crystal; space group; case; theory; result; experiment
Mg2Sr2SiGe; P4mm; -; rSCAN; DOS near EF (about ±0.2 eV) 0.049 states/eV per atom; -
InPd3; Pmm2; using the Pd3Ag cell parameters; HSE06; "DOS near EF (about ±0.2 eV) 0.379 states/eV per atom; average band velocity magnitude at EF 6.360 10⁵ m/s"; -
Ag3Zr; P6_3/mmc; -; optB86b-vdW; DOS near EF (about ±0.2 eV) 0.848 states/eV per atom; -
Sc2TiN3; Immm; on the lattice of Sc2ZrN3; PBEsol; DOS near EF (about ±0.2 eV) 0.266 states/eV per atom; -
Ni2VSi2; I4/mmm; -; N12; "DOS near EF (about ±0.2 eV) 0.691 states/eV per atom; spin polarization around the Fermi energy -4.49 %; max. atomic spin moment ms 0.549 μ_B"; -
In2GaAs2Sb; P-3m1; -; HSE06; DOS near EF (about ±0.2 eV) 0.435 states/eV per atom; -
Nb3Ta4; P6/mmm; (0001)-plane biaxial strain: -3.6%, cell clamped out of plane; LDA; DOS near EF (about ±0.2 eV) 0.820 states/eV per atom; -
Rh2ZnMg; P4/mmm; -; HSE06; "DOS near EF (about ±0.2 eV) 0.350 states/eV per atom; average band velocity magnitude at EF 8.690 10⁵ m/s; arithmetic mean of the Voigt and Reuss shear moduli 75.67 GPa; VRH Young's modulus 194.5 GPa; second-order elastic constant C11 225.2 GPa; second-order elastic constant C12 116.0 GPa"; -
Al6PdCa; P4/mmm; -; PBEsol; DOS near EF (about ±0.2 eV) 0.297 states/eV per atom; -
CuRhAg2; P4mm; -; TPSS; "DOS near EF (about ±0.2 eV) 0.867 states/eV per atom; average band velocity magnitude at EF 3.560 10⁵ m/s; spin polarization around the Fermi energy -34.47 %; max. atomic spin moment ms 0.512 μ_B"; -
Pt2YSr; Amm2; using the CaYPt2 cell parameters; r²SCAN; "DOS near EF (about ±0.2 eV) 0.443 states/eV per atom; average band velocity magnitude at EF 5.149 10⁵ m/s; Drude ħω_p (rms average over x, y and z) 4.109 eV; ρ × λ (directional average) 18.16 10⁻¹⁶ Ω m²"; -
W2TaZrSi2; Fmm2; -; r2SCAN+SOC; DOS near EF (about ±0.2 eV) 0.702 states/eV per atom; -
Mo; Im-3m; +0.8% biaxial strain in the (110) plane; WC; "DOS near EF (about ±0.2 eV) 0.637 states/eV per atom; average band velocity magnitude at EF 7.706 10⁵ m/s; Drude ħω_p (rms average over x, y and z) 8.539 eV; ρ × λ (directional average) 6.101 10⁻¹⁶ Ω m²"; "Mo (Im-3m): product of resistivity and mean free path = 7.7 10⁻¹⁶ Ω m² (film, 295 K, by Fuchs' model, Fuchs-Sondheimer fit of resistivity against thickness); unstrained Mo (Im-3m): plasma energy = 7.2 eV (295 K, Drude fit)"
PdV3; Pm-3n; using the V3Ni cell parameters; BEEF-vdW; DOS near EF (about ±0.2 eV) 1.579 states/eV per atom; -
Ga3AgCa; I-4m2; -; HSE06; DOS near EF (about ±0.2 eV) 0.319 states/eV per atom; -
PtRh; P-6m2; -; LDA; "DOS near EF (about ±0.2 eV) 2.087 states/eV per atom; average band velocity magnitude at EF 2.996 10⁵ m/s; Drude ħω_p (rms average over x, y and z) 7.376 eV; ħω_p,ab 7.236 eV; unscreened plasma frequency along c 7.648 eV; ρ × λ (directional average) 3.947 10⁻¹⁶ Ω m²"; -
AlCu2Ag; Ama2; using the AgCu2Sn cell parameters; LDA; DOS near EF (about ±0.2 eV) 0.365 states/eV per atom; -
Au2TiHf; P4mm; -2.25% equibiaxial strain in (001); HSE06; "DOS near EF (about ±0.2 eV) 0.380 states/eV per atom; average band velocity magnitude at EF 5.774 10⁵ m/s; strain energy per atom 12.19 meV/atom; half-trace of the in-plane stress tensor (compression negative) -4.679 GPa"; -
GaCo2Sc3; P4/mmm; -2.4% strain applied along the [001] axis; PBEsol; "DOS near EF (about ±0.2 eV) 0.502 states/eV per atom; spin polarization around the Fermi energy 22.51 %; max. atomic spin moment ms 0.545 μ_B; tension-positive uniaxial stress -2.415 GPa"; -
PtW; P4/nmm; -; MS-PBEl; "DOS near EF (about ±0.2 eV) 0.532 states/eV per atom; average band velocity magnitude at EF 5.511 10⁵ m/s"; -
Au2ZrSr; P4/mmm; using the SrZrPt2 cell parameters; LDA; "DOS near EF (about ±0.2 eV) 0.928 states/eV per atom; average band velocity magnitude at EF 3.515 10⁵ m/s"; -
TaNbTiN3; Cm; -; PBEsol; "DOS near EF (about ±0.2 eV) 0.526 states/eV per atom; arithmetic mean of the Voigt and Reuss shear moduli 212.7 GPa; VRH Young's modulus 523.0 GPa; Drude ħω_p (rms average over x, y and z) 3.296 eV; ρ × λ (directional average) 14.07 10⁻¹⁶ Ω m²; Poisson's ratio (Hill) 0.229"; -
MoZrSe3Te; P3m1; -; LDA; DOS near EF (about ±0.2 eV) 0.353 states/eV per atom; -
NbHfAsP; P6_3mc; using the HfZrAsP cell parameters; HSE06; DOS near EF (about ±0.2 eV) 0.403 states/eV per atom; -